Computed values

* HfRh in P4/mmm: r²SCAN elastic constant C44 54.62 GPa
* BaSr₃Mg₄Bi₄S₂ in Amm2: r²SCAN hole effective mass (harmonic mean over directions) 0.370 m₀
* Li2BaCrO4 in I-42m, spins parallel: PBEsol+U maximum site-projected spin moment 1.539 μ_B
* In₂Al₃AsSb₄ in R3m: HSE (remark: doubtful: it includes the strain energy of another functional's geometry) heat of formation -0.29 eV atom⁻¹
* In₃Ag₂Co₂Sb₃ in P3m1, at 2 GPa: r²SCAN a 4.173 Å, lattice parameter c 13.77 Å, crystallographic density D_x 8.346 g/cm³, average nearest-neighbor distance ⟨d_NN⟩ 2.651 Å, distance from silver to the closest atom in its first coordination shell 2.657 Å, longest Ag–X distance (X = first-shell neighbor) 3.305 Å
* Cd₂ZnS₃ in Cc: GGA-PBEsol crystallographic density D_x 4.696 g/cm³, average nearest-neighbor distance ⟨d_NN⟩ 2.390 Å, a 6.935 Å, cell length b 12.07 Å, lattice parameter c 6.912 Å, lattice angle β of the conventional cell 109.1 deg
* ZrSe3 in P21/m, +1.6% uniaxial strain along [001], other dimensions held: DFT-LDA theoretical band gap 0.42 eV [observed: unstrained ZrSe3 (ZrSe3 type, P21/m): optical gap 1.25 eV]
* MnB in Cmcm, -0.8% biaxial strain in the (010) plane: DFT-LDA (remark: doubtful: the pseudopotential, basis or grid may have caused an error) magnetization M 0.87 μB/atom [observed: unstrained MnB (Cmcm): saturation moment per atom 0.77 μB (10 K, vibrating-sample magnetometry)]
* CdHgS₂ in Pmc2₁: HSE theoretical band gap 1.27 eV
* chalcopyrite AgInS2 in I-42d, -0.5% uniaxial strain along [110]: GGA-PBEsol average volume per atom 23.8 A^3/atom [observed: unstrained AgInS2 (I-42d): volume 24.16 Å³/atom (diffraction)]
* AgAu₂InSn₂ in P-4m2: r²SCAN average volume per atom 23.3 A^3/atom
* SiTe in Cmc2₁: rev-vdW-DF2 (remark: doubtful) hole effective mass (harmonic mean over directions) 0.435 m₀
* TiCo₃Al₅ in Imm2: SevenNet-l3i5 (machine-learned potential) (remark: doubtful: it relaxed to a cell whose proportions differ from the given one's by over 8%) polycrystalline shear modulus in the Voigt-Reuss-Hill approximation 18.64 GPa, modulus of elasticity (Hill average) 52.50 GPa, Voigt-Reuss-Hill Poisson ratio ν_VRH 0.408, polycrystalline longitudinal elastic wave velocity v_l 5.231 km s⁻¹, transverse elastic wave velocity in the polycrystal 2.057 km s⁻¹, Θ_D (elastic) 281.0 K
* UCdO4 in R-3m, +1.5% biaxial strain in the (0001) plane: MACE-MPA-0+D3(BJ) (machine-learned potential) strain energy E_s 3.428 meV per atom, mean in-plane stress (negative in compression) 2.800 GPa
* Sr₃Ca₃As₄Sb₂ in P-62m: PET-OMAD-S+D3(BJ) (machine-learned potential) bulk elastic modulus 45 GPa
* Ag₇Cu in Fm-3m: GFN1-xTB (tight binding) polycrystalline shear modulus in the Voigt-Reuss-Hill approximation 22.91 GPa, modulus of elasticity (Hill average) 64.23 GPa, elastic constant C11 128.4 GPa, elastic constant C12 99.03 GPa, elastic constant C44 30.85 GPa, Voigt-Reuss-Hill Poisson ratio ν_VRH 0.402
* TaCoNi₂ in Pmmn: r²SCAN crystallographic density D_x 12.47 g/cm³, average nearest-neighbor distance ⟨d_NN⟩ 2.501 Å, a 4.120 Å, cell length b 5.053 Å, lattice parameter c 4.571 Å, shortest Ni nearest-neighbor distance 2.491 Å
* Ti₇Bi in I4/mmm: rVV10 electronic density of states near the Fermi level (within about 0.2 eV) 1.386 states/eV per atom
* RhAlCu2 in Pmm2, -3% biaxial strain in the (001) plane, other dimensions held: HSE electronic density of states near the Fermi level (within about 0.2 eV) 0.272 states/eV per atom, strain energy E_s 29.41 meV per atom, mean in-plane stress (negative in compression) -12.94 GPa
* In₂Se₃S₂ in Cm: GGA-PBEsol conduction-band effective mass 0.22 m₀
* CsCl-type RhIn: GGA-PBEsol theoretical band gap 0.00 eV
* Nb2N in P42/mnm: r²SCAN heat of formation -0.94 eV atom⁻¹ [observed: Nb2N (phase not stated): formation enthalpy -253.1 kJ/mol, or -0.8744 eV/atom (298 K)]
* Au6Sn5 in C2/c, +0.75% biaxial strain in the (001) plane: HSE average volume per atom 22.6 A^3/atom
* Cd2SSe in C2/m: SevenNet-0 (machine-learned potential) ΔE relative to the I41/amd configuration 3.304 meV per atom